DFT results

| formula | space group | system | method | average volume per atom [Å^3/atom] | experimental value |
|---|---|---|---|---|---|
| trigonal NbTaP2 | P3m1, No. 156 | - | r²SCAN | 19.7 | - |
| tetragonal W7Ta | P4/mmm, No. 123 | ε_biax = -1% in the (100) plane | r²SCAN | 16.0 | - |
| triclinic P4SeO7 | P-1, No. 2 | external pressure of 8 GPa | r2SCAN+D3(BJ) | 12.2 | - |
| C14H4S12 | P-1 | +2.4% biaxial strain in the (010) plane | PET-OMat-S+D3(BJ) (machine-learned potential) | 15.3 | unstrained C14H4S12 (P-1): volume 15.67 Å³/atom (292 K, diffraction) |
| monoclinic Hg3MgTeSe3 | Cm, No. 8 | - | PET-OMAD-S (machine-learned potential) | 29.6 | - |
| Mn4Co2SnSi | P-4m2 | - | PET-OMat-S (machine-learned potential) | 12.3 | - |
| tetragonal Cd5SSe3Te | I4mm, No. 107 | - | r²SCAN | 23.8 | - |
| triclinic Sn6AgPd | P-1, No. 2 | - | HSE06 | 24.5 | - |
| tetragonal Au2Ba2STeF2 | P4mm, No. 99 | - | HSE06 | 22.8 | - |
| Y2PtZnO6 | R-3 | - | HSE06 | 12.0 | - |
| cubic HgCs2F6 | Fm-3m, No. 225 | - | LDA | 18.4 | - |
| monoclinic Sn6Ru5Fe | C2/m, No. 12 | - | HISS | 19.2 | - |